Computed values

PET-OMAD-S (machine-learned potential) gives Mg4NbPN6 (Cm) (remark: without LO-TO splitting) a top optical phonon of 912 cm-1.
DFT (r2SCAN) gives LaNiGe2 (R-3m) (remark: without LO-TO splitting) a top optical phonon of 226 cm-1.
hybrid DFT (HSE06) predicts that Mn2OsSn (F-43m) (on the lattice of Mn2FeSn) (remark: without LO-TO splitting) has a top optical phonon of 213 cm-1.
MACE-MPA-0 (machine-learned potential) gives SnGe3 (R-3m) (remark: without LO-TO splitting) a top optical phonon of 252 cm-1.
hybrid DFT (HSE06) predicts that PdPtNi2GeSi (P4mm) (remark: without LO-TO splitting) has a top optical phonon of 415 cm-1.
DFT (r2SCAN) predicts that NaIn2SbTe2 (I-4m2) (remark: without LO-TO splitting) has a top optical phonon of 187 cm-1.
HSE03 gives Y3IrNi2 (P4/mmm) (remark: without LO-TO splitting) a top optical phonon of 182 cm-1.
rev-vdW-DF2 predicts that Ti2Te (P63/mmc) (remark: without LO-TO splitting) has a top optical phonon of 322 cm-1.
MACE-MPA-0 (machine-learned potential) gives Nb2Ag (P4/nmm) (remark: without LO-TO splitting) a top optical phonon of 201 cm-1.
DFT (PBEsol) gives K2ZrBr5I (I4mm) (remark: without LO-TO splitting) a top optical phonon of 232 cm-1.
DFT (r2SCAN) predicts that Au5Ag (Cmmm) (-0.5% uniaxial strain along [010]) (remark: without LO-TO splitting) has a top optical phonon of 146 cm-1.
vdW-DF-cx gives Cd2AlBiO6 (R3) (remark: without LO-TO splitting) a top optical phonon of 614 cm-1.
r2SCAN+D3(BJ) gives BaSrZn2O2S2 (P3m1) (remark: without LO-TO splitting) a top optical phonon of 618 cm-1.
r2SCAN+D3(BJ) predicts that B2S2O9 (C2) (remark: without LO-TO splitting) has a top optical phonon of 1451 cm-1.
hybrid DFT (HSE06) predicts that BiNbO4 (Cmc21) (remark: without LO-TO splitting) has a top optical phonon of 908 cm-1. Measurements on BiNbO4 (Pnna) find a highest zone-centre phonon of 894 cm⁻¹ (powder, Raman scattering at room temperature).
PET-OMat-S (machine-learned potential) predicts that Ti3Ni3GeSi2 (P-62m) (remark: without LO-TO splitting) has a top optical phonon of 406 cm-1.
hybrid DFT (HSE06) gives Co2Zn2Ge (P-3m1) (-2.4% uniaxial strain along [11-20]) (remark: without LO-TO splitting) a top optical phonon of 309 cm-1.
DFT (r2SCAN) predicts that CaCd2Zn2Te5 (R3m) (+1.5% uniaxial strain along [0001], other dimensions held) (remark: without LO-TO splitting) has a top optical phonon of 226 cm-1.
PET-OMAD-S (machine-learned potential) gives MgCd3 (Pm-3m) (remark: without LO-TO splitting) a top optical phonon of 192 cm-1.
DFT (PBEsol) predicts that rhombohedral aluminum carbide (-1% uniaxial strain along [1-100]) (remark: without LO-TO splitting) has a top optical phonon of 859 cm-1. As measured, Al4C3 (R-3m) has a highest zone-centre phonon of 864 cm⁻¹ (the highest of six Raman-active modes, at room temperature, by Raman spectroscopy, on a powder).
DFT (r2SCAN) gives Al2SiS (I-42d) (remark: without LO-TO splitting) a top optical phonon of 477 cm-1.
rigid-ion Morse (force field) predicts that Ca2Ti2SnSiO10 (C2) (remark: without LO-TO splitting) has a top optical phonon of 942 cm-1.
MACE-MPA-0 (machine-learned potential) predicts that A15 Ta3Au (+0.5% biaxial strain in the (001) plane) (remark: without LO-TO splitting) has a top optical phonon of 88 cm-1.
PET-OMat-S (machine-learned potential) gives Ru5Si (Cmmm) (remark: without LO-TO splitting) a top optical phonon of 257 cm-1.
DFT (r2SCAN) predicts that Cd4Hg2S3TeSe2 (Cm) (remark: without LO-TO splitting) has a top optical phonon of 278 cm-1.
r2SCAN+D3(BJ) predicts that Rb2Cu2SSe (Amm2) (remark: without LO-TO splitting) has a top optical phonon of 410 cm-1.
DFT (r2SCAN) predicts that Ba2GaNbO6 (Fm-3m) (remark: without LO-TO splitting) has a top optical phonon of 769 cm-1.
DFT (r2SCAN) predicts that L12 TiNi3 (Pm-3m) (remark: without LO-TO splitting) has a top optical phonon of 279 cm-1.
DFT (r2SCAN) predicts that TaPd2Ni (P4/mmm) (remark: without LO-TO splitting) has a top optical phonon of 221 cm-1.
SevenNet-l3i5 (machine-learned potential) gives perovskite gadolinium scandate (remark: without LO-TO splitting) a top optical phonon of 634 cm-1. In experiments on GdScO3 (Pnma), the highest zone-centre phonon is 669 cm⁻¹ (single crystal, polarized Raman scattering at room temperature).
DFT (PBEsol) predicts that CuAgAl2S2Se2 (P1) (remark: without LO-TO splitting) has a top optical phonon of 428 cm-1.
PET-OMat-S (machine-learned potential) gives HfSnSi2O8 (I-4m2) (remark: without LO-TO splitting) a top optical phonon of 973 cm-1.